{"compound": "π-GeS", "space_group": "P213", "system": "N on S's site", "method": "r2SCAN+rVV10, against HSE06's band edges", "nitrogen acceptor binding energy relative to the top of the valence band [eV]": 0.58, "depth ΔE of the deepest defect level from the closer of E_c and E_v [eV]": 0.58}
{"compound": "Ag14As", "space_group": "C2/m", "system": "(001) surface, slab: large", "method": "DFT-r2SCAN", "E_ads(Cl) from r2SCAN [eV]": -0.59, "ΔE_ads(CH3) at the r²SCAN level [eV]": 0.81, "r²SCAN adsorption energy difference ΔE_Cl − ΔE_CH3 [eV]": -1.41}
{"compound": "Ge1 Si1 Ti1(010) surface", "space_group": "Cmcm, No. 63", "method": "DFT-r2SCAN", "surface formation energy [J m-2]": 1.48}
{"compound": "Ca1 Cu1 Ga1", "space_group": "Pnma, No. 62", "method": "DFT-PBEsol", "net magnetic moment μ [μB/atom]": 0.00}
{"compound": "Ge1 Hg1 Li2 O4", "space_group": "I-42m, No. 121", "method": "DFT-HSE06", "cell volume per atom [Å^3/atom]": 11.8}
{"compound": "As1 Li3 S8 Zn4(111) surface", "space_group": "P-4, No. 81", "method": "DFT-r2SCAN", "surface formation energy [J m-2]": 0.42}
{"compound": "cesium dititanate", "space_group": "C2/m, No. 12", "method": "DFT-r2SCAN", "density [g/cm³]": 4.54, "energy above the convex hull of competing phases [meV/atom]": -16, "cohesive energy [eV/atom]": 5.67}
{"compound": "Ac3V2N6", "space_group": "I4/mmm", "method": "DFT-r2SCAN", "bulk modulus [GPa]": 146}
{"compound": "As2 Ba2 Mg2 S1", "space_group": "R-3m, No. 166", "method": "DFT-HSE06", "theoretical VBM–CBM gap [eV]": 1.79}
{"compound": "Pd3PtInAl", "space_group": "Pmn21", "method": "r2SCAN+rVV10", "cell volume per atom [Å^3/atom]": 15.4}
{"compound": "Al1 B2 W2", "space_group": "I-4m2, No. 119", "method": "DFT-r2SCAN", "bulk modulus [GPa]": 280}
{"compound": "Lu3AlO6", "space_group": "R-3", "method": "PBEsol ΔSCF, scaled to measurement", "estimated E_abs (Ce³⁺, lowest 4f→5d) [eV]": 3.10}
{"compound": "As1 La1 Ni1 O1(110) surface", "space_group": "P4/nmm, No. 129", "method": "RPBE", "remark": "on (110), nearest to Ni", "E_a(H2(g) dissociative adsorption, RPBE) [eV]": 0.53, "H2 dissociation TS energy (RPBE) [eV]": 0.53, "E_ads(dissociated H2, adjacent fragments, RPBE) [eV]": 0.24}
{"compound": "As16 S16 Sc1 Ta24", "space_group": "Pm, No. 6", "method": "DFT-r2SCAN", "density [g/cm³]": 9.64, "energy above the convex hull of competing phases [meV/atom]": 142, "cohesive energy [eV/atom]": 5.87, "N(E_F) [per eV per atom]": 0.28}
{"compound": "Au1 Br12 Na3 Te2", "space_group": "P-1, No. 2", "method": "r2SCAN+rVV10", "bulk modulus [GPa]": 13}
{"compound": "Ti9C8", "space_group": "R-3", "method": "DFT-r2SCAN", "cell volume per atom [Å^3/atom]": 10.8}
{"compound": "Pt1 Rh1 Sb2", "space_group": "P-3m1, No. 164", "method": "DFT-r2SCAN", "net magnetic moment μ [μB/atom]": 0.00}
{"compound": "F1 Hf1 La1 O3(010) surface", "space_group": "Cc, No. 9", "system": "against: GaN", "method": "DFT-r2SCAN", "ionisation potential from a semi-local functional [eV]": 7.05, "electron affinity at the semilocal level [eV]": 1.85}
{"compound": "Ca9 Ge2 S8(20-1) surface", "space_group": "P2, No. 3", "method": "DFT-r2SCAN", "surface formation energy [J m-2]": 0.42}
{"compound": "defect chalcopyrite mercury thiogallate(100) surface", "method": "r2SCAN+rVV10", "surface formation energy [J m-2]": 0.62}
{"compound": "CaCuGe3", "space_group": "Pm-3n", "method": "DFT-r2SCAN", "enthalpy of formation [eV/atom]": -0.15}
{"compound": "O8 Se2 Sr4 Ti1 Zr2", "space_group": "Pc, No. 7", "method": "DFT-r2SCAN", "elastic shear modulus [GPa]": 59, "Young's modulus [GPa]": 144}
{"compound": "Ge6 Hf4 Os7", "space_group": "Im-3m, No. 229", "method": "DFT-r2SCAN", "cell volume per atom [Å^3/atom]": 15.8}
{"compound": "Al22 Ga1 Gd1 Ge6 O48", "space_group": "P1, No. 1", "method": "DFT-r2SCAN", "bulk modulus [GPa]": 190}
{"compound": "Te7 Zr2", "space_group": "P-31m, No. 162", "method": "r2SCAN+rVV10", "cell volume per atom [Å^3/atom]": 32.6}
{"compound": "Bi10 Cu3 Nb1", "space_group": "I4/m, No. 87", "method": "r2SCAN+U", "cell volume per atom [Å^3/atom]": 27.8}
{"compound": "C9 Ge1 In1 Mg4 Mo6 Ta6", "space_group": "Cm, No. 8", "method": "DFT-r2SCAN", "density [g/cm³]": 9.09, "cohesive energy [eV/atom]": 6.39, "N(E_F) [per eV per atom]": 0.32}
{"compound": "B6 Be4 O13", "space_group": "I-43m, No. 217", "method": "DFT-HSE06", "theoretical VBM–CBM gap [eV]": 8.61}
{"compound": "Ag16PbBe8Ge7O32", "space_group": "I-4", "method": "DFT-HSE06", "theoretical VBM–CBM gap [eV]": 1.72}
{"compound": "B19 TiAu martensite", "method": "DFT-r2SCAN", "density [g/cm³]": 12.06, "energy above the convex hull of competing phases [meV/atom]": -23, "cohesive energy [eV/atom]": 4.53, "N(E_F) [per eV per atom]": 0.76}
{"compound": "I5 Rb1 Sr2", "space_group": "I4/mcm, No. 140", "method": "DFT-PBEsol", "theoretical minimum direct band gap [eV]": 3.38}
{"compound": "strontium monosilicide", "space_group": "P212121, No. 19", "experiment": "SrSi (Cmcm): volume 27.64 Å³/atom (diffraction)", "method": "DFT-r2SCAN", "cell volume per atom [Å^3/atom]": 27.5}